Calculated properties

Calculations on antiperovskite Co3PdN with r2SCAN yield a net magnetization of 1.13 μB per atom.
With r2SCAN, we obtain for MnB (I41/amd) a net magnetization of 1.09 μB per atom. In the lab, MnB (orthorhombic FeB-type, Pnma) shows a saturation moment per atom of 0.915 μB (ceramic, 5 K, SQUID magnetic hysteresis).
With r²SCAN+U, we obtain for K2CrF5 (Pnma) a net magnetization of 0.00 μB per atom.
With r²SCAN+U, we obtain for CaLa7Mn8O24 (Pm) a net magnetization of 0.78 μB per atom.
Calculations on TaFeRuGe (F-43m) with r2SCAN yield a net magnetization of 0.00 μB per atom.
Calculations on V4SnC2Se (P-6m2) with r2SCAN yield a net magnetization of 0.00 μB per atom.
Calculations on FeRh4ZnAl2 (P4/mmm) with r2SCAN yield a net magnetization of 0.57 μB per atom.
Calculations on CoPd3 (Pmm2) with r2SCAN yield a net magnetization of 0.76 μB per atom. Measurements on CoPd3 (alloy, Fm-3m) find a saturation moment per atom of 0.85 μB (magnetic induction).
With r2SCAN, we obtain for Ba7Au2N2 (C2/m) a net magnetization of 0.04 μB per atom.
Calculations on Cs2RbCrOF5 (Fmm2) with r²SCAN+U yield a net magnetization of 0.20 μB per atom.
Calculations on Rb3Mg2PuCl9 (P-3m1) with r²SCAN+U yield a net magnetization of 0.40 μB per atom.
Calculations on MnFe3Co4 (Im-3m) with r2SCAN yield a net magnetization of 2.36 μB per atom.
With r²SCAN+rVV10, we obtain for Rb4La3PaTe8 (R-3m) a net magnetization of 0.00 μB per atom.
With r2SCAN, we obtain for EuZn2As2 (P-3m1) a net magnetization of 1.40 μB per atom. Experiment gives it a saturation moment per atom of 1.4 μB (trigonal, single crystal, 2 K, VSM magnetization).
With r²SCAN+U, we obtain for CrO2 (Pnma) a net magnetization of 0.67 μB per atom. When CrO2 (P42/mnm) is measured, the saturation moment per atom is 0.653 μB (powder).
Calculations on V3Cr3Ge2 (R32) with r2SCAN yield a net magnetization of 0.08 μB per atom.
Calculations on Fe8Co2Ga (C2/m) with r2SCAN yield a net magnetization of 2.27 μB per atom.
With r²SCAN+U+rVV10, we obtain for Tl2SrCrCl6 (P-1) a net magnetization of 0.40 μB per atom.
Calculations on Rb2CuMnSe4 (Fddd) with r²SCAN+rVV10 yield a net magnetization of 0.25 μB per atom.
With r²SCAN+U, we obtain for Sr3TiTaO7 (Imm2) a net magnetization of 0.06 μB per atom.
Calculations on Zr3CoNiPtAl3 (P-6) with r2SCAN yield a net magnetization of 0.00 μB per atom.
With r2SCAN, we obtain for CsAmMo2O8 (Pccm) a net magnetization of 0.00 μB per atom.
With r2SCAN, we obtain for Li3Pa2TiSe6 (C2/m) a net magnetization of 0.00 μB per atom.
With r2SCAN, we obtain for NiUSe3 (Pnma) a net magnetization of 0.40 μB per atom.